When VMoCl6 (P-31m) (on the lattice of VMoBr6) is calculated with RPBE, the net magnetic moment is 0.58 μB/atom. We ran DFT (PBEsol) on InScN2 (P4/mmm) and found that its volume is 11.9 Å³/atom. When Ruddlesden-Popper Ba2O4Zr is calculated with optB88-vdW, the volume is 17.4 Å³/atom. In the lab, it shows a volume of 17.16 Å³/atom (diffraction). We ran PBE+SOC on AlAsBSb (R3m) and found that its mean electron effective mass is 0.33 m_e. When NaLi2CuHfSe4 (P-42m) is calculated with DFT (PBEsol), the calculated smallest direct gap is 2.401 eV. We ran DFT (r2SCAN) on manganese telluride (I-4m2) (pressure: 3 GPa) and found that its net magnetic moment is 0.00 μB/atom. We ran WC on CoSb2 (Pnnm) and found that its calculated band gap is 0.00 eV. As measured, CoSb2 (P21/c) has a band gap of 0.17 eV (thermal gap). When Cu2S (Pn-3m) is calculated with PET-OMAD-S+D3(BJ) (machine-learned potential), the volume is 18.7 Å³/atom. In experiments on Cu2S (P43212), the volume is 15.02 Å³/atom (diffraction). When BaPbTi2O6 (Amm2) is calculated with DFT (PBE) (remark: doubtful: it relaxed to a cell whose proportions differ from the given one's by over 8%), the calculated band gap is 2.07 eV. When lead metasilicate (Pm-3m) (+1.6% biaxial strain in (111), no Poisson relaxation) is calculated with HSE06@PBE, the calculated band gap is 2.15 eV. When WMo3Se8 (Pmm2) is calculated with GLLB-SC (remark: doubtful), the mean electron effective mass is 0.93 m_e. When inverse Heusler Fe2NiSi is calculated with PET-OMat-S (machine-learned potential), the volume is 11.2 Å³/atom. When gamma′-Fe4C (Pm-3m) (+3% uniaxial strain along [111], other dimensions held) is calculated with SevenNet-l3i5 (machine-learned potential), the energy relative to the unstrained cell is 8.813 meV/atom and the uniaxial stress, positive in tension is 9.020 GPa. When Fe2CoPd (P4/mmm) (on the lattice of Fe2CoNi) is calculated with DFT (PBEsol), the net magnetic moment is 1.88 μB/atom. We ran DFT (PBEsol) on a free-standing 2D crystal of tin monoxide (remark: without LO-TO splitting) and found that its highest zone-center phonon frequency is 525 cm-1. We ran DFT (PBE) on GeNiRuSi (Pm) and found that its formation energy is -0.42 eV/atom.